Computed values

Compound, Space group, Case, Method, Remark, Refractive index (RI), Optical anisotropy Δn, lab value
wurtzite cadmium sulfide, -, -, HSEsol, "of the electrons alone, at long wavelengths", 2.28, 0.0152, "refractive index = 2.32, size of the birefringence = 0.017 (single crystal, at 1400 nm)"
BaEr₂CuO₅ (Er211), No. 62, -, PBE0, "of the electrons alone, at long wavelengths", 2.04, 0.0519, -
rock-salt CaS, Fm-3m, -, DFT (PBEsol), "of the electrons alone, at long wavelengths", 2.28, 0.000, -
KTP-type thallium titanyl phosphate, -, -, DFT (PBE), "of the electrons alone, at long wavelengths", 2.11, 0.0722, -
chalcopyrite copper gallium sulfide, No. 122, -, r2SCAN meta-GGA, "of the electrons alone, at long wavelengths", 2.71, 0.00460, "refractive index = 2.67 (chalcopyrite), size of the birefringence = 0.0057 (ne < no)"
PbHfO3, Pbam, -, PBE+D3, "of the electrons alone, at long wavelengths", 2.47, 0.0451, -
rhombohedral perovskite praseodymium aluminate, -, -, HSEsol, "of the electrons alone, at long wavelengths", 2.04, 0.0204, -
B2 thallium chloride, -, -, r²SCANh, "of the electrons alone, at long wavelengths", 2.18, 0.000, refractive index = 2.247 (at 589 nm)
Li₂SO₄·H₂O, No. 4, -, HSEsol, "of the electrons alone, at long wavelengths", 1.47, 0.0314, "refractive index = 1.459 (monoclinic, at 589 nm, least principal value), size of the birefringence = 0.024 (single crystal, at 1064 nm)"
double perovskite barium magnesium tungstate, -, r²SCAN-relaxed geometry, "r²SCAN with independent particles and HSE06's gap, at long wavelengths", -, 2.09, 0.000, -
trirutile-type magnesium tantalate, -, -, PBE0, "of the electrons alone, at long wavelengths", 2.08, 0.0900, "refractive index = 2.18 (along c, direct focusing in a polarizing microscope)"
beta-gallium oxide, -, -, DFT (PBEsol), "of the electrons alone, at long wavelengths", 2.04, 0.0277, refractive index = 1.93
scheelite SrWO4, I41/a, on the r2SCAN structure, "r²SCAN with independent particles and HSE06's gap, at long wavelengths", -, 1.91, 0.0303, "refractive index = 1.8853 (scheelite, single crystal, at 589.3 nm, along c, minimum deviation prism)"
orthorhombic yttrium orthoaluminate, -, -, r²SCAN+D3, "of the electrons alone, at long wavelengths", 1.96, 0.0317, "refractive index = 1.95 (single crystal, at 370 nm, Ce-activated), size of the birefringence = 0.017 (single crystal, at 589 nm)"
β-GaS, P63/mmc, on the r2SCAN+rVV10 structure, "r²SCAN+rVV10 with independent particles and r²SCAN+rVV10's gap, at long wavelengths", -, 2.57, 0.0457, refractive index = 2.715 (at 633 nm)
B1 magnesium oxide, -, r²SCAN-relaxed geometry, "r²SCAN with independent particles and r²SCAN's gap, at 589 nm", -, 1.74, 0.000, refractive index = 1.74 (mean index)
CaSnSiO5, C2/c, -, HSEsol, "of the electrons alone, at long wavelengths", 1.77, 0.0447, "refractive index = 1.784 (malayaite, at 589 nm, single value given for biaxial mineral)"
cubic strontium titanate, -, -, HSE06+D3, "of the electrons alone, at long wavelengths", 2.25, 0.000, "refractive index = 2.38 (cubic, at 656.3 nm); SrTiO3 (phase not stated): size of the birefringence = 0.0024 (single crystal, fully 18O-substituted, approximate low-temperature maximum, under 1.40 kV/cm along [110], rotating analyzer)"
ilmenite-type cobalt titanate, -, DFT+U geometry obtained with the r2SCAN functional, HSE06 hybrid DFT, "on the structure from r²SCAN+U, of the electrons alone, at long wavelengths", 2.27, 0.173, -
monoclinic perovskite bismuth manganite, No. 15, -, PBE+U, "of the electrons alone, at long wavelengths", 3.16, 0.269, -
Bi₂O₂Se (bismuth oxyselenide), No. 139, r²SCAN-relaxed geometry, r²SCAN with spin-orbit coupling, "by independent particles and with the shift to HSE06's gap, at long wavelengths", 3.41, 0.419, -
BaTe₄O₉, No. 15, -, revPBE, "of the electrons alone, at long wavelengths", 2.01, 0.250, -
CaC2-type barium peroxide, -, -, PBE+D3, "of the electrons alone, at long wavelengths", 1.89, 0.0627, "refractive index = 1.85 (at 589 nm, greatest principal value)"
rocksalt sodium chloride, -, -, r²SCANh, "of the electrons alone, at long wavelengths", 1.54, 0.000, "refractive index = 1.52 (rock salt, infrared window)"